ordered Mg₀.₅Cd₀.₂₅Zn₀.₂₅O (space group R3̄m)
functional: mBJ
electron effective mass: 0.42 electron masses

cubic BaCl2 (space group Fm-3m)
functional: DFT (PBEsol)
bulk modulus: 34 GPa
measured: BaCl2 (Pnma): bulk modulus = 47.2 GPa

ordered PbS₀.₅Se₀.₅ (space group R3m)
functional: DFT-LDA
volume: 32.8 Å³ per atom

ordered In₀.₂₅Ga₀.₇₅Te (space group P3m1)
functional: r2SCAN meta-GGA
remark: doubtful: it includes the strain energy of another functional's geometry
formation energy: -0.42 eV per atom

SrPbRu₂O₆ (space group I4̄2m), -0.5% biaxial strain in the (110) plane
functional: optB88-vdW
magnetic moment: 0.27 μB per atom

AgTaW2 (space group Cmm2)
functional: EAM (force field)
shear modulus (Hill average): 76.99 GPa
Young's modulus (Hill average): 204.0 GPa
Poisson's ratio (Hill average): 0.325
longitudinal speed of sound in a polycrystal: 4.306 km/s
transverse speed of sound in a polycrystal: 2.193 km/s
elastic Debye temperature: 284.4 K

ordered Sr₂AsCl₀.₂Br₀.₈ (space group R3̄m)
functional: PET-OMat-S (machine-learned potential)
shear modulus (Hill average): 14.98 GPa
Young's modulus (Hill average): 37.61 GPa
elastic constant C11: 55.07 GPa
elastic constant C12: 16.41 GPa
elastic constant C13: 14.66 GPa
elastic constant C33: 34.94 GPa

TiMo3CN3 (space group P3m1), -2.25% biaxial strain in the (11-20) plane
functional: r2SCAN meta-GGA
lattice constant a: 2.844 Å
lattice constant c: 21.96 Å
density: 8.258 g/cm³
mean distance to the nearest neighbour: 2.117 Å
shortest distance from C to its first shell of neighbours: 2.123 Å
longest distance from C to its first shell of neighbours: 2.177 Å

As₄P₃Cl₃ (space group Pc), +2.25% biaxial strain in the (001) plane, other dimensions held
functional: PBE+D3
calculated smallest direct gap: 0.676 eV

GaAl₆Sb₇ (space group I4̄m2)
functional: DFT (PBE)
calculated smallest direct gap: 0.976 eV

GaInNSb (space group R3m)
functional: r2SCAN meta-GGA
density of states within about 0.2 eV of the Fermi level: 0.212 states/eV per atom

GeSb₂Se₄ (space group I4̄m2)
functional: DFT (PBEsol)
volume: 25.3 Å³ per atom

LiSbTe₂ (space group P3̄m1)
functional: DFT (PBEsol)
lowest optical phonon at the zone centre (negative if imaginary): 73.50 cm⁻¹

AgInI₂, 2D sheet, -0.8% uniaxial strain along a shortest lattice vector
functional: HSE06@PBE
electron affinity: 3.19 eV

NiFe (space group C2/m), -0.75% biaxial strain in the (100) plane
functional: DFT (PBE)
density of states within about 0.2 eV of the Fermi level: 0.864 states/eV per atom
mean Fermi velocity: 3.036 10⁵ m/s
spin polarisation near the Fermi level: -63.17 %
largest spin moment on one atom: 2.629 μB
energy relative to the unstrained cell: 1.725 meV/atom
mean in-plane stress, positive in tension: -3.011 GPa
measured: unstrained Fe0.5Ni0.5 (alloy, Fm-3m): ordered moment = 2.6 μB (for Fe, neutron diffraction and magnetometry)

ReRh₃ (space group P6₃/mmc)
functional: DFT (PBE)
formation energy: -0.09 eV per atom

NaNbO₃ (space group R3c)
functional: DFT (PBEsol)
calculated band gap: 2.67 eV
measured: NaNbO3 (Pbcm): optical gap = 3.5 eV (at an unstated temperature, by electron energy-loss spectroscopy, on a polycrystal)

TiSiO4 (space group Cmmm)
functional: rSCAN
hole mass (harmonic mean over directions): 1.866 m_e

ordered GaP₀.₅As₀.₅ (space group Cm), +3.6% biaxial strain in the (010) plane, other dimensions held
functional: GFN1-xTB (tight binding)
energy relative to the unstrained cell: 26.08 meV/atom
mean in-plane stress, positive in tension: 4.351 GPa

MoSe₂, 2D sheet
functional: HSEsol
electron affinity: 3.88 eV

WVS₂Te₂, 2D sheet
functional: DFT (PBE)
magnetic moment: 0.06 μB per atom

B20 NiSi (space group P213)
functional: SCAN
density of states within about 0.2 eV of the Fermi level: 0.322 states/eV per atom

pyrochlore Lu2Ti2O7 (space group Fd-3m), at 4 GPa
functional: PET-MAD-S 1.6 (machine-learned potential)
volume: 11.1 Å³ per atom

CrCoTe2 (space group P-3m1)
functional: DFT (PBEsol)
volume: 19.1 Å³ per atom